Calculated properties

With EAM (force field), we obtain for Co1 Cu2 Ni3 [P3m1] (under uniaxial strain of -1.2% in the [11-20] direction) an atomic volume of 11.2 Å3/atom.

With evGW0@PBEsol, we obtain for Br3 I1 Mg1 Rb2 [Immm] (P = 4.5 GPa) a calculated band gap of 6.03 eV.

With PBEsol, we obtain for Li4HgP2 [R-3m] an electron band mass of 0.44 m_e.

With r2SCAN, we obtain for Co2 Ir1 Ru3 W2 [Pmm2] an atomic volume of 13.3 Å3/atom.

When ZnTe (F-43m) is measured, the electron mass is 0.13 m_e. Calculations on ZnTe [P-3m1] with LDA yield an electron band mass of 0.12 m_e.

Calculations on Nb2 Rh1 Ta3 [P4/mmm] (-1.5% biaxial strain parallel to (001)) with GAM yield a D(E) averaged from about 0.2 eV below to about 0.2 eV above EF of 0.836 states/eV per atom.

Measurements on SiC (phase not stated) find an electron mass of 0.6 m_e (mean value). Calculations on 33R-SiC [R3m] with PBEsol yield an electron band mass of 0.48 m_e.

With MACE-MPA-0 (machine-learned potential), we obtain for Fe1 Ni3 S4 [P-43m] a lowest zone-centre optic mode frequency (negative when imaginary) of 79.64 cm-1.

With PET-OMat-S (machine-learned potential), we obtain for Nb2 Si2 V1 [P4/mbm] an atomic volume of 15.2 Å3/atom.

Calculations on C1 Cu1 Mn2 [R-3m] with PBEsol yield a heat of formation of 0.10 eV per atom.

Calculations on Al4 C4 Fe1 Mn1 Mo6 [Cm] with r2SCAN yield a net magnetization of 0.18 μB per atom.

With r2SCAN, we obtain for A15 V3Ge [Pm-3n] (+3% uniaxial strain along [110]) a D(E) averaged from about 0.2 eV below to about 0.2 eV above EF of 1.313 states/eV per atom, an energy relative to the unstrained structure of 5.931 meV atom⁻¹ and a tension-positive uniaxial stress of 5.340 GPa.

Calculations on Ag1 C1 N1 O1 [P21/m] with r2SCAN+D3(BJ) yield a minimum first-shell distance around C of 1.194 Å and a longest center-to-vertex distance in the C coordination polyhedron of 1.200 Å.

With LDA, we obtain for O [P41212] (P = 2 GPa) an atomic volume of 12.3 Å3/atom.

With HSE06+BSE, we obtain for La4 O8 Pt1 [Cmmm] (P = 6 GPa) (remark: doubtful) a binding energy of the lowest Q = 0 exciton of 1.158 eV.

Calculations on Nb1 O4 Pb2 [I4/mmm] with PBEsol yield a lowest zone-centre optic mode frequency (negative when imaginary) of -32.13 cm-1.

With r2SCAN, we obtain for Ge1 Ra2 Si1 Sr2 [P-4m2] a heat of formation of -0.41 eV per atom.

With HISS, we obtain for C1 Sb1 V6 [R-3] a calculated band gap of 0.00 eV.

Calculations on As8 Te3 [R-3m] (P = 0.5 GPa) with r2SCAN+D3(BJ) yield a volume change of -1.366 %.

Calculations on Al2 Mg1 O6 Si1 [R-3] with PBEsol yield a lowest zone-centre optic mode frequency (negative when imaginary) of 243.1 cm-1, an average high-frequency dielectric constant of 3.186, a mean long-wavelength refractive index of 1.785 and a birefringence (ne − no) of 0.002.

In experiments on unstrained FeSi (P213), the smallest direct gap is 0.08 eV (single crystal, 4.2 K, infrared reflectivity and THz spectroscopy). With HSE06, we obtain for ε-FeSi (under uniaxial strain of +3% in the [110] direction, other dimensions fixed) a calculated lowest direct bandgap of 1.512 eV, an energy relative to the unstrained structure of 13.76 meV atom⁻¹ and a tension-positive uniaxial stress of 13.71 GPa.

With PBEsol, we obtain for Nb2 Pd1 [Fmmm] an incompressibility of 202 GPa.

Calculations on Ba1 Mg2 Si2 Sr1 [P4mm] with LDA yield an atomic volume of 25.7 Å3/atom.

With PBEsol, we obtain for Ni2 Rh1 W1 [I4/mmm] (-1.5% biaxial strain parallel to (100)) (remark: doubtful: the average over energy may be far from the value at the Fermi level itself, and can even change the other way) a D(E) averaged from about 0.2 eV below to about 0.2 eV above EF of 0.704 states/eV per atom.